Calculated properties

compound & space group & case & theory & remark & result & measured \\
\hline
copper(II) metavanadate (CuV2O6) & P-1 & - & r2SCANh & the magnetic order is undecided & total magnetic moment per atom 0.11 μB per atom & - \\
La2Rh4Zn3 & Cmce & - & DFT (r2SCAN) & - & formation energy -0.64 eV atom⁻¹ & - \\
orthopyroxene magnesium metagermanate & - & - & HSE06 with spin-orbit coupling & - & computed band gap 4.99 eV & optical gap 5.68 eV (polycrystal, 295 K, diffuse reflectance) \\
orthorhombic BaZn2As2 & - & - & hybrid DFT (HSE06) & - & computed band gap 0.73 eV & BaZn2As2 (tetragonal ThCr2Si2-type (beta), I4/mmm): band gap 0.23 eV (ceramic, four-probe dc conductivity) \\
BaCdBi2 & I4/mmm & (107) surface plane & r2SCAN+rVV10 & - & E_surf 0.66 J m⁻² & - \\
Ba3Sn5 & Cmcm & (111) surface plane & DFT (r2SCAN) & - & E_surf 0.47 J m⁻² & - \\
Cu4HfSe4 & I-42m & - & DFT (r2SCAN) & - & lattice contribution to the thermal conductivity along a at 300 K (Boltzmann transport, r2SCAN functional) 2.42 W/mK; BTE-calculated b-direction phonon thermal conductivity κph at 300 K in r2SCAN 2.42 W/mK; phonon thermal conductivity along the c axis at 300 K from r2SCAN Boltzmann transport calculations 1.89 W/mK; thermal-conductivity-weighted median phonon mean free path at 300 K from r2SCAN BTE calculations 57.0 nm; κL (avg., isotopically pure, 300 K, r2SCAN-BTE) 2.25 W/mK; proportion of heat-carrying phonon scattering due to four-phonon interactions in an r2SCAN BTE calculation at 300 K 10.9 % & - \\
cristobalite-type boron arsenate & I-4 & - & the Bethe-Salpeter equation (on r2SCAN's bands) & - & S1 exciton binding energy (BSE) 1.704 eV; singlet–triplet exchange splitting of the lowest exciton 585.2 meV; f_osc (first bright exciton, optimal polarization) 0.5 per nm³; total oscillator strength density of the lowest-lying bright exciton 0.35 per nm³; energy spacing from the lowest singlet exciton (S1) to the first nondark one 0.000 meV; first bright exciton energy above S1 0.000 meV & - \\
ordered CaZr0.25Ti0.75GeO5 & P-1 & - & DFT (r2SCAN) & - & total magnetic moment per atom 0.00 μB per atom & - \\
Sr7Mn4O13 & P21/c & - & r2SCAN+U & - & K0 91 GPa & - \\
Fe4AlGe & C2/m & - & phonons alone in PBEsol, with the spins held in order, at 300 K & - & mean free path of conduction electrons at 300 K limited by lattice vibrations alone 12.0 nm; electron-phonon resistivity ρe-ph at T = 300 K 11.10 micro-ohm cm & - \\
CaLaPt2 & Amm2 & - & DFT (r2SCAN) & - & total magnetic moment per atom 0.00 μB per atom & - \\
stannite-type Cu2FeGeSe4 & - & (001) surface plane & DFT (r2SCAN) & - & ionization potential 5.15 eV & - \\
10H-carborundum & P3m1 & - & strained cells' levels (r2SCAN, without spin-orbit coupling) & - & hole deformation potential Ξh 4.1 eV & - \\
Mn6FeCo & P4/mmm & - & r2SCAN+DMFT at 600 K with a fixed double counting & - & relative change in ρ at one-tenth of the assumed scattering rate 7 %; paramagnetic PF (DMFT, 600 K) 0.0 μW/(cm K²); paramagnetic-state electron thermal conductivity at 600 K from dynamical mean-field theory 16.2 W/mK & - \\
Hf2RuAl3 & P6_3/mmc & - & DFT (r2SCAN) & - & ρ_calc 8.94 g/cc; formation energy with respect to competing phases -21 meV/atom; E_coh per atom 5.62 eV atom⁻¹; DOS(EF) 0.58 per eV per atom & - \\